| Crystal | Space group | System | Method | Remark | Atomic volume [Å3/atom] | expt. |
|---|---|---|---|---|---|---|
| zincblende gallium(III) antimonide | - | at 4 GPa | r²SCAN+D4 | - | 26.8 | - |
| Cd3HgMn2Te6 | P3m1 | - | SevenNet-0+D3(BJ) (machine-learned potential) | not the ground state | 33.3 | - |
| tungsten molybdenum tin carbide W$_{2}$MoSnC$_{4}$ | P3m1 | - | PBEsol | - | 13.0 | - |
| Zr2Si | I4/mcm | - | HSE06 | - | 19.3 | volume = 19.39 Å³/atom (diffraction) |
| magnesium zinc telluride MgZn$_{2}$Te$_{3}$ | P-4m2 | - | PBEsol | - | 29.6 | - |
| niobium nickel silicide NbNiSi | P6$_{3}$mc | - | r2SCAN | - | 13.7 | - |
| Ta$_{2}$SiGe$_{3}$ | P3m1 | - | r2SCAN | - | 23.1 | - |
| tungsten zinc oxide W$_{2}$ZnO$_{4}$ | Fd-3m | - | HISS | - | 10.8 | - |
| cobalt silicide Co$_{3}$Si$_{2}$ | R-3m | - | r2SCAN | - | 11.7 | - |
| magnesium mercury zinc selenide MgHg$_{2}$ZnSe$_{4}$ | R3m | +2.4% uniaxial strain along [0001] | PBEsol | - | 26.7 | - |
| Ti-Nb-Ga-Al compound TiNbGaAl | Pmmm | +1% biaxial strain in the (100) plane | PET-OMat-S (machine-learned potential) | - | 16.4 | - |
| wurtzite CdO | P63mc | +1% uniaxial strain along [1-100] | r2SCAN | - | 16.5 | unstrained CdO (Fm-3m): volume = 12.94 Å³/atom (diffraction) |
| barium tin oxide | Cmcm | - | r2SCAN | - | 14.7 | BaSnO3 (Pm-3m): volume = 13.87 Å³/atom (diffraction) |
| lutetium bismuth telluride Lu$_{2}$BiTe | C2/m | - | r2SCAN | - | 28.6 | - |
| AlB$_{2}$N$_{3}$ | P-4m2 | at 1.5 GPa | PET-OMat-S (machine-learned potential) | - | 7.3 | - |
| CsAsS$_{2}$ | R-3m | - | LDA | - | 24.3 | - |
| monoclinic SrLiNaBr4 | Cm | at 2 GPa | HSE06 | - | 28.7 | - |
| aluminum orthophosphate | Cmmm | - | PBEsol+D3 | - | 8.1 | AlPO4 (P3121): volume = 12.89 Å³/atom (diffraction) |
| Cu$_{2}$STe | R3m | - | PBEsol | - | 20.1 | - |
| Hf-Zr-Sn compound HfZrSn | I4mm | - | OFR2 | - | 21.6 | - |
| AcScTeO$_{6}$ | P312 | -2% uniaxial strain along [0001] | revTPSS | - | 14.8 | - |
| RbLi2H3 | I4/mmm | - | r²SCAN+D3(BJ) | - | 12.8 | - |
| copper titanium phosphide CuTi$_{2}$P$_{3}$ | P-4m2 | - | r²SCAN+SOC | - | 14.5 | - |
| Hg$_{2}$Te$_{2}$Se$_{3}$S | Cm | +0.75% biaxial strain in the (001) plane | PET-OMat-S+D3(BJ) (machine-learned potential) | - | 26.4 | - |
| scandium yttrium nitride ScYN$_{2}$ | Pmmm | - | r2SCAN | - | 13.1 | - |
| hafnium arsenide Hf$_{2}$As | I4/mmm | - | r2SCAN | - | 19.5 | - |
| tin lead silicide Sn$_{3}$PbSi | R3m | - | SevenNet-l3i5 (machine-learned potential) | - | 34.4 | - |
| Ca6SeS5 | P-62m | - | r2SCAN | - | 23.9 | - |
| barium gallate | Ama2 | - | MACE-MPA-0 (machine-learned potential) | - | 16.5 | - |
| tungsten molybdenum silicide WMoSi$_{2}$ | P-6m2 | - | PBEsol | - | 14.6 | - |
| In3Al2SbSe6 | C2/m | - | HSE12s | - | 25.0 | - |
| enargite-type copper(I) tetrathiophosphate | - | - | r2SCAN | - | 17.1 | volume = 17.52 Å³/atom (diffraction) |